First-principles data

[PET-OMat-S (machine-learned potential)] Pb₆S₅Se (P3̄m1): formation enthalpy = -0.55 eV atom⁻¹
[DFT (PBEsol)] TaTe₄ (P4/mcc): theoretical density = 8.053 g/cm^3, mean nearest-neighbour (NN) spacing = 2.861 Å, unit-cell parameter a = 6.488 Å, c = 6.773 Å, avg. distance from Ta to its 8 NNs = 2.861 Å; vs observed: a = 6.51, c = 6.81 Å (powder X-ray diffraction)
[MACE-MPA-0 (machine-learned potential)] BaLi2GeSe4 (I-42m): formation enthalpy = -1.15 eV atom⁻¹
[DFT (PBE)] Li₄AgCuBi₂ (R3m): unit-cell parameter a = 4.735 Å, c = 23.19 Å
[DFT (PBEsol)] PdNiSi₄ (R3̄m), (112̄0) slab, 5.9 Å slab: D(E) averaged from about 0.2 eV below to about 0.2 eV above E_F = 0.483 states/eV per atom
[PW91] δ-Al₃Ni₂, (0001) slab, 9.8 Å slab: work function φ = 3.86 eV
[DFT (PBEsol)] ordered PtSe₁.₅Te₀.₅, two-dimensional (2D) nanosheet (remark: doubtful): CBM depth below vacuum = 4.94 eV
[Tersoff (force field)] ordered Si₀.₆₂₅Ge₀.₃₇₅ (P4̄3m): G_Hill = 55.52 GPa, E_VRH = 137.9 GPa, ΔE_mix vs. Fd3̄m Si and Fd3̄m Ge = 7.872 meV per atom, Poisson's ratio ν_H in the Hill approximation = 0.242, empirically predicted hardness H_V = 8.384 GPa, aggregate compressional wave velocity V_P = 6.778 km s⁻¹
[DFT (PBE)] SnGe (R-3m), (0001) surface, 21.5 Å film, hydrogen-capped (remark: doubtful): work function φ = 4.61 eV
[DFT (PBEsol)] MoN (P6₃/mmc), sulfur on the nitrogen site, 1 of 16 replaced: D(E) averaged from about 0.4 eV below to about 0.4 eV above E_F = 0.439 states/eV per atom
[PET-MAD-S 1.6 (machine-learned potential)] ordered W₀.₅Mo₀.₅ (Cmmm): formation enthalpy = -0.01 eV atom⁻¹
[DFT (LDA)] Ge4S2SeTe (Pm), sheet, 1 layer (remark: doubtful): ionization potential = 4.23 eV
[DFT (PBEsol)] ordered Ta₀.₅Nb₀.₅P (Cm), neutral tantalum vacancy (site 1 of 3), 36-atom supercell, elemental reference states: formation enthalpy = 4.72 eV
[DFT (r2SCAN)] dhcp Al: unit-cell parameter a = 2.809 Å, c = 9.315 Å
[DFT (PBE)] PdAu (R-3m), (11-20) surface, 7.0 Å film: calculated band gap E_g = 0.00 eV
[DFT (LDA)] C14 Laves phase NbFe2 (P63/mmc), (10-10) surface, 4.1 Å film (remark: doubtful: it includes the strain energy of another functional's geometry): specific surface energy = 3.65 J/m2
[DFT (PBEsol)] ordered Ta₀.₅Nb₀.₅ (Cmmm), (010) slab, 18.5 Å slab: mean nearest-neighbour (NN) spacing = 2.795 Å, film thickness t from the outermost nuclear positions = 16.07 Å, shortest interatomic distance = 2.758 Å
[PET-MAD-S 1.6 (machine-learned potential)] IrRh2Sn (I4/mmm) (remark: without LO-TO splitting): highest phonon wavenumber at q = 0 (without LO–TO splitting) = 222 cm^-1
[DFT (r2SCAN)] GaBAl6P8 (P1): formation enthalpy = -0.60 eV atom⁻¹
[DFT (PBEsol)] Ga₂AlAsSb₂ (I4̄m2): formation enthalpy = 0.02 eV atom⁻¹
[EAM (force field)] TaW (Cmme), (010) slab, 11.5 Å slab: specific surface energy = 2.24 J/m2
[DFT (PBE)] W4GeSi7 (Amm2): unit-cell parameter a = 3.242 Å, length of lattice vector b = 6.497 Å, c = 15.84 Å
[PBE+D3(BJ)] Pt₃SSe₅ (P3m1), antimony on the sulfur site, 1 of 4 replaced: energy of substitution = 0.05 eV
[DFT (PBE)] ordered AlAs₀.₇₅P₀.₂₅ (P4̄3m): average electron effective mass = 0.31 m_e